Calculated properties

NbN (Fm-3m) by DFT-LDA -> average vF 9.102 10⁵ m/s, Hill-averaged shear modulus GH 143.1 GPa, VRH Young's modulus 377.3 GPa, c11 740.5 GPa, c12 148.7 GPa, c44 83.84 GPa [measured: shear modulus = 165 GPa (Voigt average of elastic constants measured by neutron scattering), Young's modulus = 400 GPa (sound velocity), C11 = 608 GPa (295 K, neutron scattering), C12 = 134 GPa (295 K, neutron scattering), C44 = 117 GPa (295 K, neutron scattering)]
wurtzite CdS, uniaxial strain ε = -1.6% along [11-20] by Stillinger-Weber (force field) -> atomic volume 24.6 Å³ per atom [measured: unstrained CdS (P63mc): volume = 25.12 Å³/atom (diffraction)]
PdCuSn8 (C222), uniaxial strain ε = +1.2% along [100] by GGA-PBE -> electronic DOS in a window of about ±0.2 eV centered on the Fermi energy 0.426 states/eV per atom, σ_uniaxial (tensile > 0) 0.398 GPa
CoCd3O4 (Pm) by HSE -> largest on-site spin moment 2.439 Bohr magnetons
thortveitite-type In2Ge2O7 (C2/m), -0.5% uniaxial strain along [001] by HSE06@PBE -> computed smallest valence-to-conduction band gap at the same k-point 3.777 eV [measured: unstrained In2Ge2O7 (C2/m): band gap = 4.43 eV]
HgSiCSe, two-dimensional crystal, +1.5% equibiaxial in-plane strain by GGA-PBE -> mean nearest-neighbour distance 2.098 angstrom, geometric thickness (center to center of the outermost atoms) 3.251 angstrom, smallest first-neighbour distance of mercury 2.273 angstrom, distance from Hg to its farthest first-shell neighbor 2.273 angstrom
B2AlAs3 (P3m1) by DFT-LDA -> atomic volume 16.1 Å³ per atom
MgZnO2 (R-3m) by GGA-PBE -> total-energy difference E − E_P4/mmm 2.00 meV per atom
spinel HgCr2S4, uniaxial strain ε = -2% along [001] by GGA-PBEsol -> density ρ 5.498 g/cc, mean nearest-neighbour distance 2.389 angstrom, smallest first-neighbour distance of chromium 2.372 angstrom, distance from Cr to its farthest first-shell neighbor 2.385 angstrom, average Poisson strain 0.777 % [measured: unstrained HgCr2S4 (spinel, Fd-3m): density = 5.32 g/cm³]
Sn4S3Se (Cmmm), ε_biax = +0.75% in the (001) plane by MACE-MPA-0 (machine-learned potential) -> atomic volume 26.0 Å³ per atom
Zr5NiSb9 (P4/n) by GGA-PBE -> E_f -0.57 eV atom⁻¹
Al2NP (P3m1), ε_biax = +0.5% in the (0001) plane by SevenNet-l3i5 (machine-learned potential) -> strain energy 0.447 meV per atom, mean biaxial stress (tension positive) 0.976 GPa
SnSi3O8 (P3) by rigid-ion Morse (force field) -> atomic volume 18.5 Å³ per atom
Al4PAs2Sb (Amm2) by GGA-PBEsol -> density ρ 3.586 g/cc, mean nearest-neighbour distance 2.447 angstrom, a 8.133 angstrom, b lattice parameter 8.135 angstrom, unit cell dimension c 11.49 angstrom
GeSb2Se4 (I-4m2), at 2 GPa by GGA-PBE -> atomic volume 25.8 Å³ per atom
B1 CaS by HSE -> computed Eg 3.46 eV [measured: band gap = 4.41 eV]